Simulation summary

Within GGA-PBEsol, ZrNb3C2N2 in P3m1 is found to have a bulk elastic modulus of 282 GPa.
LaSe2 in Immm (+1.5% biaxial strain in the (010) plane) was studied in optB88-vdW, where its theoretical bandgap equals 0.69 eV. In experiments on LaSe2 (P21/c), the band gap is 1.06 eV (film, optical transmission).
YHfZr2N in P4/mmm (on the lattice of ScHfZr2N) was studied in MS2, where its DOS within ~0.2 eV of E_F equals 0.939 states/eV per atom.
Hf2Nb2CN3 in Pmmm was studied in HSE, where its DOS within ~0.2 eV of E_F equals 0.304 states/eV per atom.